Sc2Ge2Te5 in P-3m1, P-3m1 order with 43% unlike pairs by rev-vdW-DF2 -> volume 28.7 Å³ per atom
Cd3SSeTe in Imm2 by PBEsol -> volume 28.9 Å³ per atom
cubic spinel zinc indate by vdW-DF-C09 -> volume 12.9 Å³ per atom
MgAuP (magnesium gold phosphide) in #62 by MACE-MPA-0 (machine-learned potential) -> volume 17.8 Å³ per atom
TiW4 in C2/m, -2.25% uniaxial strain along [010] by PBE -> volume 16.0 Å³ per atom
rutile niobium(IV) oxide by PBEsol -> volume 11.6 Å³ per atom; vs lab value: NbO2 (I41/a): volume 11.68 Å³/atom (diffraction)
InScAl2O6 (indium scandium aluminum oxide) in #14 by PET-MAD-S 1.6 (machine-learned potential) -> volume 10.9 Å³ per atom
SrAgAs (strontium silver arsenide) in #194 by r2SCAN -> volume 24.9 Å³ per atom; vs lab value: volume 24.55 Å³/atom (diffraction)
Cs2Sn4Cl5Br5 in Cm by PET-OMAD-S (machine-learned potential) -> volume 31.4 Å³ per atom
Mg2O2PSc in #139, pressure: 16 GPa by r2SCAN -> volume 12.2 Å³ per atom
BIn3N4 in #156 by SevenNet-0 (machine-learned potential) -> volume 13.7 Å³ per atom
AlIn2GaSe6 (aluminum indium gallium selenide) in #146 by PBEsol -> volume 23.0 Å³ per atom
ZrTi3Si3Ge in Pm, +1.2% biaxial strain in the (001) plane by PBEsol -> volume 15.7 Å³ per atom
SrCaPI in Pmm2, at 4.5 GPa by optB88-vdW -> volume 36.3 Å³ per atom
Li2NiZrO4 (lithium nickel zirconium oxide) in #12 by PBE -> volume 10.1 Å³ per atom
S4Se3Zn7 in #160 by Stillinger-Weber (force field) -> volume 21.1 Å³ per atom
WMoSe4 (tungsten molybdenum selenide) in #187, ε_biax = -1.2% in the (0001) plane by GFN1-xTB (tight binding) -> volume 18.9 Å³ per atom
rutile GeO2 in P42/mnm, started as Pnnm by LDA -> volume 9.2 Å³ per atom; vs lab value: volume 9.26 Å³/atom (diffraction)
pyrite-type cadmium peroxide by MACE-MPA-0+D3(BJ) (machine-learned potential) -> volume 12.7 Å³ per atom
Bi2SSb2Te5 in #6 by PET-MAD-S 1.6+D3(BJ) (machine-learned potential) -> volume 32.3 Å³ per atom
alpha-NaFeO2-type SrHfN2 in R-3m by LDA -> volume 13.7 Å³ per atom
Sr2RuPbO6 in I4/m by MACE-MPA-0 (machine-learned potential) -> volume 14.5 Å³ per atom
intermetallic LaAlPb in #109 by PET-MAD-S 1.6 (machine-learned potential) -> volume 27.9 Å³ per atom
GeSiWZr in #25 by r2SCAN -> volume 17.0 Å³ per atom
beta-cobalt metal by PBE -> volume 11.0 Å³ per atom; vs lab value: volume 11.13 Å³/atom (291 K, diffraction)
strontium iron niobate in #123 by PBEsol -> volume 12.2 Å³ per atom
GaFeO3 (gallium iron oxide) in #155, ε_biax = +2.4% in the (11-20) plane by CHGNet 0.3.0 (machine-learned potential) (remark: not the ground state) -> volume 10.6 Å³ per atom
silicon(IV) selenide in #5, ε_biax = -2% in the (001) plane by PBEsol -> volume 29.7 Å³ per atom; vs lab value: unstrained SiSe2 (Ibam): volume 28.25 Å³/atom (diffraction)
HfSnO4 (hafnium tin oxide) in #115 by rev-vdW-DF2 -> volume 11.4 Å³ per atom
InAl5P3As3 in Cm by PBE -> volume 23.0 Å³ per atom
GePd6Si2 in #189, uniaxially strained by +1% along [11-20] by LAK -> volume 15.3 Å³ per atom
molybdenum monophosphide in #225 by PBEsol -> volume 14.7 Å³ per atom; vs lab value: MoP (P-6m2): volume 14.35 Å³/atom (diffraction)